Simulation summary

Task: estimate the GGA-PBEsol result for BaPbCl6 in R-3m.
Answer: enthalpy of formation -1.4 eV per atom

Task: estimate the GGA-PBEsol result for Mg10TlAs in Amm2.
Answer: calculated density 3.287 g/cm³, mean distance to the closest neighbouring atom 3.043 Å, lattice parameter a 10.28 Å, unit-cell edge length b 3.242 Å, lattice parameter c 15.83 Å and average Tl-site bond length (12 nearest neighbors) 3.170 Å

Task: estimate the GGA-PBE result for Mg5S2Se2Te in I-4m2.
Answer: hole effective mass (harmonic mean over directions) 0.682 mₑ

Task: estimate the GGA-PBEsol result for B2 NiGa in Pm-3m.
Answer: calculated band gap 0.0 eV

Q: What does r²SCAN give for TiSiO4 in P321?
A: The calculated density is 2.098 g/cm³, the mean distance to the closest neighbouring atom is 1.694 Å, the lattice parameter a is 5.250 Å, the lattice parameter c is 9.279 Å and the average Ti-site bond length (4 nearest neighbors) is 1.807 Å.

Task: estimate the GGA-PBEsol result for Pd5In in Pmm2.
Answer: enthalpy of formation -0.2 eV per atom

Task: estimate the GGA-PBE result for Mg4SnSiO8 in F-43m.
Answer: calculated Eg^dir 3.035 eV

Q: What does GGA-PBEsol give for La4ZrSi2O12 in R-3 (-0.8% biaxial strain in the (0001) plane)?
A: The E_strained − E_unstrained is 1.782 meV/atom and the ⟨σ∥⟩ (tension positive) is -2.813 GPa.

Task: estimate the GW (G0W0@PBE) result for hexagonal InGaO3 in P63/mmc (+1.5% uniaxial strain along [0001]).
Answer: calculated Eg^dir 3.066 eV
In experiments on unstrained InGaO3 (β-Ga2O3 type, C2/m), the band gap is 3.3 eV (approximate).

Q: What does GGA-PBE give for PdNiSi2 in P21/m (+1.5% biaxial strain in the (001) plane)?
A: The average volume per atom is 14 Å³/atom.

Q: What does vdW-DF give for TaTi2C3 in Immm (+6.75% shear strain between [001] and [100])?
A: The density of states within about 0.2 eV of the Fermi energy is 0.279 states/eV per atom.

Task: estimate the GGA-PBEsol result for Au3Ga in Pm-3m (remark: doubtful).
Answer: single-crystal elastic constant C11 159.8 GPa, polycrystalline transverse sound velocity 0.851 km/s and Debye temperature from elastic wave velocities 113.1 K

Task: estimate the GGA-PBEsol result for ordered Si0.5Ge0.5 in Imm2 (+1% biaxial strain in the (010) plane).
Answer: electron effective mass m* 0.25 mₑ

Task: estimate the HSEsol result for 2H-WSSe.
Answer: calculated Eg^dir 2.241 eV
When WSSe (alloy, P63/mmc) is measured, the optical gap is 1.77 eV (1 layer, micro-photoluminescence peak).

Q: What does MACE-MPA-0 (machine-learned potential) give for TiWGe in P-62m (+0.5% biaxial strain in the (11-20) plane)?
A: The average volume per atom is 16 Å³/atom.

Q: What does r²SCAN give for Bi2MnNiO6 in P21/c?
A: The total magnetic moment per atom is 0.5 Bohr magnetons per atom.
In experiments on Bi2MnNiO6 (monoclinic rock-salt ordered double perovskite, C2), the saturation moment per atom is 0.41 μB (ceramic, 5 K, SQUID magnetometry).

Q: What does PBE+D3(BJ) give for BiTaTe4 in P-6m2?
A: The enthalpy of formation is -0.1 eV per atom.

Task: estimate the PET-MAD-S 1.6 (machine-learned potential) result for LiScF4 in R-3m (at 1.5 GPa).
Answer: average volume per atom 11 Å³/atom

Task: estimate the LDA result for Ta2NbSi6 in C222.
Answer: average volume per atom 14 Å³/atom

Q: What does PBE+D3(BJ) give for ZrPtP2Cl2 in Pm?
A: The enthalpy of formation is -0.9 eV per atom.

Q: What does GGA-PBE give for w-indium(III) nitride?
A: The single-crystal elastic constant C44 is 46.34 GPa, the ν_VRH is 0.311, the Vickers hardness (empirical model) is 7.914 GPa, the vL (polycrystal) is 5.363 km/s, the polycrystalline transverse sound velocity is 2.808 km/s and the Debye temperature from elastic wave velocities is 370.4 K.
Experimentally, InN (P63mc) has a Vickers hardness of 11.2 GPa and a Debye temperature of 660 K (298 K). Experimentally, InN (P63mc) has a C44 of 55 GPa (film, grazing-incidence inelastic x-ray scattering).

Task: estimate the GGA-PBEsol result for InZnSiN3 in Cc (-1.2% biaxial strain in the (001) plane).
Answer: hole effective mass (harmonic mean over directions) 0.800 mₑ, E_strained − E_unstrained 4.064 meV/atom and ⟨σ∥⟩ (tension positive) -4.527 GPa

Q: What does GGA-PBEsol give for Ti3Fe5 in Im-3m?
A: The lattice parameter a is 5.754 Å, the calculated density is 7.370 g/cm³ and the mean distance to the closest neighbouring atom is 2.492 Å.

Task: estimate the MACE-MPA-0 (machine-learned potential) result for CSiO4 in R-3m.
Answer: average volume per atom 14 Å³/atom